r²SCAN gives La₂Cu₂AlInGa₄ (space group Pmm2) (-0.75% biaxial strain parallel to (100)) a first-shell Ga bond distance (max.) of 3.041 Å and a strain perpendicular to the (100) plane of 0.458 %. DFT-LDA gives Ge₂H₆Cl₅SeTa (space group Cmc2₁) (remark: doubtful: it includes the strain energy of another functional's geometry) a ΔHf of -0.61 eV atom⁻¹. MACE-MPA-0 (machine-learned potential) predicts that Ti₆C (space group P-31m) has an arithmetic mean of the Voigt and Reuss shear moduli of 42.42 GPa, an E_VRH of 115.0 GPa, an elastic constant C11 of 197.6 GPa, an elastic constant C12 of 115.9 GPa, an elastic constant C13 of 85.64 GPa and an elastic constant C33 of 227.7 GPa. MACE-MPA-0+D3(BJ) (machine-learned potential) gives CsNaI₂O₆ (space group Pm) (remark: without LO-TO splitting) a highest optical phonon frequency at Γ of 762 cm-1. WC gives Li₂CdSTe (space group P3m1) ((0001)-plane biaxial strain: +4.5%, cell clamped out of plane) a conduction-band effective mass of 0.14 m₀. HSE gives CuNbO3 (space group C2/m) (+4.5% uniaxial strain along [100]) a calculated bandgap of 2.33 eV. When unstrained CuNbO3 (C2/m) is measured, the band gap is 2.0 eV. HSE gives NbB₄ (space group Immm) a ΔHf of -0.10 eV atom⁻¹. PBEsol+DMFT gives Y₂Cr₂C₃ (space group C2/m) a largest persistent d-electron local moment in the paramagnet of 0.236 μ_B, a largest equal-time local magnetic moment of any d shell of 1.874 μ_B and a QP mass enhancement of 1.188. MACE-MPA-0 (machine-learned potential) predicts that AlRuO₃ (space group Pm-3m) has a ΔHf of -0.70 eV atom⁻¹. MACE-MPA-0 (machine-learned potential) gives LaPtAl (space group C2/m) a ΔHf of -0.98 eV atom⁻¹. PBEsol+D3(BJ) gives Na₅InF₈ (space group I-4) a ΔHf of -2.80 eV atom⁻¹. r2SCAN+D3(BJ) predicts that Au (ε_[110] = +1.2%, uniaxial) (remark: doubtful: the k-mesh, or the interpolation on it, may be too coarse) has a strain-induced change in total energy of -0.816 meV atom⁻¹ and a stress along the uniaxial loading direction (positive for tension) of -0.663 GPa. DFT-LDA gives ZnPd₃ (space group P6₃/mmc) (lattice fixed to that of MnPd₃) a near-Fermi-level density of states (DOS, window half-width ≈ 0.2 eV) of 1.115 states/eV per atom. PET-OMat-S (machine-learned potential) gives RuFe₃Ga₄ (space group P4/mmm) a lowest zone-centre optic mode frequency (negative when imaginary) of 66.50 cm-1. MACE-MPA-0 (machine-learned potential) predicts that NbTa7 (space group P4/mmm) has a volume of 18.3 Å³/atom. MACE-MPA-0 (machine-learned potential) gives Ru₂CuAl₆ (space group Immm) a volume of 16.6 Å³/atom.